DFT results

formula  space group  case  experiment  theory  result
ordered Sn0.4Ge0.6Se0.4Te0.6  Cm  (001) plane strained biaxially by +1.5%  -  PET-OMAD-S (machine-learned potential)  energy difference ΔE with respect to the unstrained lattice 2.744 meV per atom; mean in-plane stress (negative in compression) 1.058 GPa
YPtBi  F-43m  +2% uniaxial strain along [111]  unstrained YPtBi (half-Heusler, F-43m): a = 6.65 Å (powder X-ray diffraction)  PBE  cell parameter a 6.765 Å; ρ 10.58 g/cm3; average nearest-neighbour interatomic distance 2.917 Å; shortest Y–neighbor distance in the first coordination shell 2.918 Å; longest Y–neighbour distance in the first coordination sphere 2.964 Å; average transverse strain -0.578 %